First-principles data

Compound & Symmetry & System & Theory & Remark & Result & experiment \\
\hline
Cd$_3$Zn$_2$Se$_4$Te & Imm2 & - & r2SCAN & - & E$_f$ -0.73 eV atom⁻¹ & - \\
Ta$_2$TiMoP$_4$ & Pmm2 & - & MACE-MPA-0 (machine-learned potential) & - & E$_f$ -0.86 eV atom⁻¹ & - \\
MgHfPd$_2$ & Fm$\bar{3}$m & +3% biaxial strain in the (111) plane, other dimensions held & r2SCAN & - & ⟨d$_{NN}$⟩ 2.801 Å; minimum first-shell distance around Mg 2.798 Å; d$_{max}$ from Mg to its first coordination shell 2.882 Å & - \\
RbCsAg$_3$AuAs$_2$ & Cm & - & r2SCAN & - & effective mass of electrons 0.41 mₑ & - \\
Pb$_5$SnTe$_6$ & C2/m & +2.25% biaxial strain in the (100) plane & N12 & - & computed smallest valence-to-conduction band gap at the same k-point 0.431 eV & - \\
hexagonal HgO & - & - & LDA & - & volume per atom 14.3 Å³ per atom & HgO (Imm2): volume 16.13 Å³/atom (diffraction) \\
LaCoSi & I4$_1$md & - & MS1 & - & near-Fermi-level density of states (DOS, window half-width ≈ 0.2 eV) 0.686 states/eV per atom & - \\
Sr$_2$TiZrO$_6$ & C2/m & - & PBEsol & without LO-TO splitting & top zone-centre optical mode 805 1/cm & - \\